When fluorite calcium difluoride is calculated with r2SCANh, the computed widest gap near the Fermi level is 9.051 eV and the computed gap between filled and empty levels is 9.051 eV. Measurements on it find a band gap of 12.0 eV (298 K).
When a neutral Ga-site vacancy (VGa) (next to 4 P) in Ga₄NP₂As (space group Pmm2) (32 atoms/cell) is calculated with mBEEF (remark: doubtful), the computed widest gap near the Fermi level is 0.290 eV.
When phenacite-type trigermanium tetranitride is calculated with DSH, the computed widest gap near the Fermi level is 4.616 eV and the computed gap between filled and empty levels is 4.616 eV.
When Sn-site Bi (BiSn) in Cu₂CdSnS₃Se (space group Cm) (1/4 substitution) is calculated with r2SCAN (remark: doubtful: the moment doesn't fit the electron count, so bands are partly filled on this k-mesh), the computed widest gap near the Fermi level is 0.202 eV and the computed gap between filled and empty levels is 0.000 eV.
When Mg₃Cd₄Se₂Te₅ (space group P1) is calculated with r2SCAN, the computed widest gap near the Fermi level is 1.700 eV and the computed gap between filled and empty levels is 1.700 eV.
We ran HSE06 on a neutral O interstitial in Mg4SnSiO8 (space group C2/m) (28-atom cell) and found that its computed widest gap near the Fermi level is 4.077 eV and its computed gap between filled and empty levels is 4.077 eV.
We ran HSE06 on S substituting for Br in K4OBr2 (space group I4/mmm) (1 in 10) and found that its computed widest gap near the Fermi level is 2.144 eV, its computed gap between filled and empty levels is 0.000 eV, its net spin moment of the cell is 1 μB and its largest spin moment on one atom is 0.235 μB.
When La substituting for Y (9-fold site) in Y2I3 (space group C2/m) (1 in 12) is calculated with HSE06+D3(BJ), the computed widest gap near the Fermi level is 0.992 eV and the computed gap between filled and empty levels is 0.992 eV.
When Al substituting for Ga in AgCd2GaSe4 (space group I-42m) (1 in 5) is calculated with RS-DDH, the computed widest gap near the Fermi level is 1.555 eV and the computed gap between filled and empty levels is 1.555 eV. Experiment gives undoped AgCd2GaSe4 (Pmn21) a band gap of 1.7 eV (293 K, optical absorption edge).
When Zn2SiO4-V (space group Imma) is calculated with MS-B86bl, the computed widest gap near the Fermi level is 2.511 eV and the computed gap between filled and empty levels is 2.511 eV. As measured, Zn2SiO4 (willemite, R-3) has a band gap of 5.4 eV.
We ran HSE06 on Cr-site Ti (TiCr) in MgCr₂Te₄ (space group I4₁/amd) (1/8 substitution) and found that its computed widest gap near the Fermi level is 0.575 eV, its computed gap between filled and empty levels is 0.575 eV, its net spin moment of the cell is 22 μB and its largest spin moment on one atom is 3.299 μB.
When H₂CuSe₂O₆ (space group P2₁/c) is calculated with LC-ωPBE (remark: not the ground state; doubtful), the computed widest gap near the Fermi level is 8.733 eV.
When Cu-site Zn (ZnCu) in BaYCuS₃ (space group Cmcm) (1/6 substitution) is calculated with PBEsol, the computed widest gap near the Fermi level is 1.063 eV and the computed gap between filled and empty levels is 0.000 eV.
When the neutral O self-interstitial (Oᵢ) in Sr₄TiCoO₈ (space group Cmmm) (28 atoms/cell) is calculated with HSE06, the computed widest gap near the Fermi level is 2.123 eV, the computed gap between filled and empty levels is 2.123 eV and the largest spin moment on one atom is 0.982 μB.
We ran HSE06 on O-site Ge (GeO) (2-fold site) in benitoite-type BaSi₄O₉ (1/18 substitution) and found that its computed widest gap near the Fermi level is 2.633 eV and its computed gap between filled and empty levels is 2.633 eV.
When neutral antisite Hg on the Mg sublattice (HgMg) (site 2 of 2) in Mg₂Cd₃HgS₆ (space group Cm) (36 atoms/cell) is calculated with DD-r2SCANH, the computed widest gap near the Fermi level is 2.827 eV and the computed gap between filled and empty levels is 2.827 eV.
When Rb-site Na (NaRb) in rubidium hexafluorohafnate(IV) (Rb₂HfF₆) (space group P-3m1) (1/6 substitution) is calculated with HSE06, the computed widest gap near the Fermi level is 9.271 eV and the computed gap between filled and empty levels is 9.271 eV.
When Zn substituting for Ta in double perovskite Sr2AlTaO6 (space group Fm-3m) (1 in 4) is calculated with PBEsol, the computed widest gap near the Fermi level is 3.592 eV and the computed gap between filled and empty levels is 0.000 eV.
We ran DD-PBE0 on Mg₂Cd₃STe₄ (space group Cm) and found that its computed widest gap near the Fermi level is 2.056 eV and its computed gap between filled and empty levels is 2.056 eV.
We ran B3LYP on a neutral I-site vacancy (VI) in Ra₂AsI (space group R-3m) (28 atoms/cell) (remark: doubtful) and found that its computed widest gap near the Fermi level is 0.868 eV.
We ran SCAN on MgAg2SiSe4 (space group I-42m) and found that its computed widest gap near the Fermi level is 1.160 eV and its computed gap between filled and empty levels is 1.160 eV.
When In8P5As3 (space group P3m1) is calculated with PBEsol0, the computed widest gap near the Fermi level is 1.508 eV and the computed gap between filled and empty levels is 1.508 eV.
We ran r2SCAN on K-site Cs (CsK) in KAs₂ (space group C2/m) (1/12 substitution) and found that its computed widest gap near the Fermi level is 0.721 eV and its computed gap between filled and empty levels is 0.721 eV.
When a neutral F vacancy (next to 1 Cr) in Na2NiCrF7 (space group Imma) (44-atom cell) is calculated with r2SCAN (remark: not the ground state), the computed widest gap near the Fermi level is 1.393 eV and the computed gap between filled and empty levels is 1.393 eV.
We ran rMGGAC on K-site Cs (CsK) in K₂B₂ZrO₆ (space group R-3m) (1/8 substitution) and found that its computed widest gap near the Fermi level is 4.311 eV and its computed gap between filled and empty levels is 4.311 eV.
We ran DSH on Zn₅SSe₃Te (space group R3m) and found that its computed widest gap near the Fermi level is 1.749 eV and its computed gap between filled and empty levels is 1.749 eV.
We ran HSEsol on Sn-site Nb (NbSn) in TlHSnF₆ (space group P1) (1/4 substitution) and found that its computed widest gap near the Fermi level is 3.282 eV, its computed gap between filled and empty levels is 2.243 eV, its net spin moment of the cell is 1 μB and its largest spin moment on one atom is 0.539 μB.
We ran HSE06 on Sb-site Ru (RuSb) in chalcostibite copper antimony disulphide (1/8 substitution) and found that its computed widest gap near the Fermi level is 0.789 eV and its computed gap between filled and empty levels is 0.000 eV. When CuSbS2 (Pnma) is measured, the band gap is 1.5 eV (direct, p-type).
When a neutral In-site vacancy (VIn) (site 2 of 2) in CaIn₂PbBr₆ (space group R3) (30 atoms/cell) is calculated with HSE06, the computed widest gap near the Fermi level is 1.801 eV, the computed gap between filled and empty levels is 0.993 eV, the net spin moment of the cell is 1 μB and the largest spin moment on one atom is 0.409 μB.
When ZnPS₃ (space group R-3) is calculated with HSE06+D3(BJ), the computed widest gap near the Fermi level is 3.324 eV and the computed gap between filled and empty levels is 3.324 eV. In experiments on ZnPS3 (C2/m), the band gap is 3.4 eV.
When the neutral Br self-interstitial (Brᵢ) in Cs₂NaAsBr₆ (space group Fm-3m) (30 atoms/cell) is calculated with HSE06 (remark: doubtful), the computed widest gap near the Fermi level is 1.628 eV.
We ran PBEsol on a neutral Al-site vacancy (VAl) (site 2 of 3) in Al₆PAs₅ (space group P-4m2) (48 atoms/cell) (remark: doubtful: the cell, or its vacuum, may be too small for this result) and found that its computed widest gap near the Fermi level is 0.890 eV and its computed gap between filled and empty levels is 0.000 eV.